Simulation summary

PBEsol gives Mg5Zn3O8 [R3m] (-0.75% biaxial strain in the (0001) plane) a mean atomic volume of 9.4 A^3/atom.
PBE+D2 gives Sn7Si5 [P3m1] (at 0.5 GPa) a DOS near EF (about ±0.4 eV) of 0.194 states/eV per atom.
AM05 predicts that C2 W1 [No. 180] has a mean atomic volume of 8.6 A^3/atom.
GFN1-xTB (tight binding) predicts that Ge4 Si3 Sn1 [No. 115] (uniaxial strain ε = +1.6% along [001]) has a mean atomic volume of 24.3 A^3/atom.
PBE predicts that In1 Pd2 Sb1 [No. 51] (-1% (010) biaxial strain) has a DOS near EF (about ±0.2 eV) of 0.430 states/eV per atom, an energy difference ΔE with respect to the unstrained lattice of 1.593 meV atom⁻¹ and a ⟨σ∥⟩ (tension positive) of -1.213 GPa.
PET-OMAD-S (machine-learned potential) gives In3Al4As3Sb4 [R3m] a lowest zone-center optical phonon frequency (negative if imaginary) of 22.77 cm⁻¹.
PBEsol predicts that Sn2GeSiO6 [R3] has a heat of formation of -1.94 eV atom⁻¹.
PET-MAD-S 1.6 (machine-learned potential) gives Sc5InN6 [P4/mmm] a lowest zone-center optical phonon frequency (negative if imaginary) of 108.6 cm⁻¹.
Measurements on GeO2 (P3221) find a band gap of 6.6 eV (hexagonal, quartz type). HSE06 predicts that alpha-quartz germanium oxide [No. 154] has a calculated energy gap of 5.10 eV.
PET-OMat-S (machine-learned potential) predicts that Al1 As2 In3 P2 [No. 8] (under biaxial strain of +2% in the (001) plane, other dimensions fixed) has an energy difference ΔE with respect to the unstrained lattice of 8.465 meV atom⁻¹ and a ⟨σ∥⟩ (tension positive) of 2.461 GPa.
GLLB-SC gives Cd2 S1 Se1 [No. 8] (under +1.5% shear between [100] and [010]) an electron effective mass of 0.13 m0.
PBEsol predicts that Cd1 Hg1 Se2 [No. 115] (remark: without LO-TO splitting) has a maximum zone-center phonon frequency (no LO-TO splitting) of 180 cm⁻¹.
PBEsol gives Cr2 Mo1 N3 [No. 189] (P-62m ordering, 50% unlike pairs) a DOS near EF (about ±0.4 eV) of 0.644 states/eV per atom.
HSE06 gives Cr4 Cu1 Ga1 S8 [No. 216] a total magnetic moment per atom of 0.86 μ_B/atom.
PBE+D3(BJ) predicts that Mg1 O2 Zn1 [No. 156] (uniaxial strain ε = -2% along [0001]) has a mean atomic volume of 11.9 A^3/atom.
PET-OMAD-S (machine-learned potential) predicts that WMo5N6 [C2/m] has a heat of formation of -0.59 eV atom⁻¹.
rev-vdW-DF2 predicts that O4 Sn3 Zn1 [No. 160] has a mean atomic volume of 17.0 A^3/atom.
MACE-MPA-0+D3(BJ) (machine-learned potential) predicts that Al1 N5 Sc4 [No. 166] (remark: without LO-TO splitting) has a maximum zone-center phonon frequency (no LO-TO splitting) of 688 cm⁻¹.
HSE06@PBE predicts that Hf1 Li2 O6 W1 [No. 5] has a calculated energy gap of 5.26 eV.
PBEsol predicts that Hf1 N3 Nb2 [No. 164] has a mean atomic volume of 10.8 A^3/atom.
PBE predicts that Ge1 O6 Si2 [No. 5] (+1.5% (010) biaxial strain) (remark: doubtful) has a directionally averaged hole effective mass (harmonic mean) of 3.637 m0.
PBEsol gives Ge1 N4 Si2 [No. 74] (under +1.12% shear between [010] and [001]) a calculated smallest valence-to-conduction band gap at the same k-point of 1.824 eV.
PBEsol predicts that O3-sodium cobalt oxide (uniaxial strain ε = +1% along [1-100]) (remark: doubtful) has a mean high-frequency relative permittivity of 8.258 and an orientationally averaged refractive index in the long-wavelength limit of 2.874.
B3LYP predicts that Ga1 In1 P1 Sb1 [No. 160] (-1.5% (0001) biaxial strain) has a calculated energy gap of 0.00 eV.
HSE06 predicts that Ba2 Co1 H6 O6 [No. 14] has a calculated energy gap of 4.63 eV.
As measured, unstrained TiO2 (P42/mnm) has a volume of 10.39 Å³/atom (diffraction). MACE-MPA-0 (machine-learned potential) gives titania [No. 152] (uniaxial strain ε = +0.75% along [0001]) a mean atomic volume of 19.8 A^3/atom.
SevenNet-0 (machine-learned potential) gives Hf2 O6 Ti1 [No. 71] a lowest zone-center optical phonon frequency (negative if imaginary) of -87.73 cm⁻¹.
GFN1-xTB (tight binding) gives Pb2 Se1 Te1 [No. 123] (P2/m ordering, 67% unlike pairs) a relative energy E_rel (reference: R-3m ordering) of 53.01 meV atom⁻¹.
r²SCAN predicts that Ga2 N3 Y1 [No. 15] has a directionally averaged hole effective mass (harmonic mean) of 0.483 m0.
PBE predicts that Al3 Cu1 La1 [No. 107] (remark: without LO-TO splitting) has a maximum zone-center phonon frequency (no LO-TO splitting) of 321 cm⁻¹.
In experiments on unstrained Bi2S3 (Pnma), the volume is 25.36 Å³/atom (diffraction). CHGNet 0.3.0+D3(BJ) (machine-learned potential) predicts that bismuth trisulfide [No. 166] (uniaxial strain ε = -1% along [11-20]) has a mean atomic volume of 25.2 A^3/atom.
HSE06@PBE gives Na2LiF3 [P-3m1] (-2% biaxial strain in the (0001) plane) a calculated energy gap of 8.88 eV.